{"formula": "GeHfSiO6", "sg": "P2", "xc": "PBE+rVV10L", "remark": "doubtful: it includes the strain energy of another functional's geometry", "mixing energy relative to GeSi2O6 and GeHf2O6 in the C222 structure [meV per atom]": -2.962}
{"formula": "zinc-blende GaP", "sg": "F-43m", "case": "(110) surface, 5.8 Å film", "xc": "LDA", "ionisation energy [eV]": 5.58, "experiment": "ionisation energy = 6.01 eV ((110) face)"}
{"formula": "Bi3SbS6", "case": "substitutional Pb on the Bi site (site 2 of 3) in a sheet, substituted fraction x = 1/6", "xc": "LDA", "remark": "doubtful", "workfunction [eV]": 6.15}
{"formula": "alpha-PbO2-type TiO2", "case": "substitutional Ga on the Ti site, 25% Ga doping", "xc": "PBEsol+U", "net μ_spin per cell [μB]": 1, "largest atomic spin magnetic moment [μB]": 0.383}
{"formula": "LaFeSi", "sg": "P4/nmm", "case": "neutral Fe vacancy, 24-atom cell", "xc": "PBEsol", "DOS within ~0.4 eV of E_F [states/eV per atom]": 0.903}
{"formula": "HfSnS2Se2", "sg": "P2/m", "case": "sheet, 1 ML", "xc": "PBE+D3(BJ)", "cleaving energy [J m-2]": 0.36}
{"formula": "HfPt2SSe5", "sg": "Cm", "case": "sheet, 1 ML", "xc": "PBE+D3(BJ)", "cleaving energy [J m-2]": 0.48}
{"formula": "MoVTe4", "sg": "Pmma", "xc": "rev-vdW-DF2", "remark": "doubtful", "DOS within ~0.4 eV of E_F [states/eV per atom]": 0.543}
{"formula": "CoPt2Ni2", "sg": "Imm2", "case": "(010) slab, 7.2-Å-thick slab", "xc": "PW91", "calculated band gap E_g [eV]": 0.00}
{"formula": "Al3Ga5As8", "sg": "P1", "case": "neutral As-on-Al antisite (site 1 of 3), 32-atom cell", "xc": "HSE06@PBE", "calculated maximum bandgap in the neighbourhood of the Fermi energy [eV]": 0.472, "calculated energy separation between the highest filled and lowest empty states [eV]": 0.472}
{"formula": "PtNiGeSi", "sg": "Pmc21", "case": "(010) surface, 11.8 Å film", "xc": "PBEsol", "E_surf [J m-2]": 2.09}
{"formula": "In2SbI", "sg": "P63mc", "case": "sheet, 2 layers", "xc": "LDA", "remark": "doubtful", "electron affinity (EA) [eV]": 4.09}